[PET-MAD-S 1.6+D3(BJ) (machine-learned potential)] ZrSSe (P3m1), +1% biaxial strain in the (0001) plane: mean atomic volume = 24.4 Å^3/atom
[DFT-LDA] CaMgSeS (Amm2): mean atomic volume = 22.5 Å^3/atom
[DFT-LDA] Rb₂K₂BeP₂ (R3m): mean atomic volume = 31.4 Å^3/atom
[SOGGA] BaZnGe (Cmcm): mean atomic volume = 26.3 Å^3/atom; vs experiment: BaZnGe (P63/mmc): volume 27.68 Å³/atom (diffraction)
[DFT (PBEsol)] MoW (Amm2): mean atomic volume = 15.5 Å^3/atom
[HISS+SOC] LiLuPdSn (F4̄3m): mean atomic volume = 18.1 Å^3/atom
[MACE-MPA-0 (machine-learned potential)] AgSn₄ (Ccce): mean atomic volume = 26.4 Å^3/atom
[GFN1-xTB (tight binding)] In₄NAs₃ (R3m), -1.6% (0001) biaxial strain: mean atomic volume = 24.2 Å^3/atom
[MACE-MPA-0 (machine-learned potential)] Hf₃TaN (Pm3̄m): mean atomic volume = 17.4 Å^3/atom
[optB88-vdW] Si₂Te (Cmcm), P = 2 GPa: mean atomic volume = 25.0 Å^3/atom
[HSE03] RbSbTe₂ (R3m): mean atomic volume = 37.5 Å^3/atom
[MACE-MPA-0 (machine-learned potential)] wolframite-type gallium tantalate, uniaxial [100] strain of -1%: mean atomic volume = 11.0 Å^3/atom
[OFR2] SrAlF₆ (Fm3̄m), +1.2% (001) biaxial strain: mean atomic volume = 18.8 Å^3/atom
[HSE06 hybrid DFT] PdNi2Al (P4/mmm), -0.5% uniaxial strain along [001]: mean atomic volume = 12.7 Å^3/atom
[HSE06 hybrid DFT] hexagonal InFeO3 (P63/mmc), at 6 GPa (remark: not the ground state): mean atomic volume = 11.5 Å^3/atom; vs experiment: InFeO3 (P63/mmc) at ambient pressure: volume 11.67 Å³/atom (296 K, diffraction)
[EAM (force field)] TiPdAl (P6₃/mmc), +1% (0001) biaxial strain: mean atomic volume = 17.2 Å^3/atom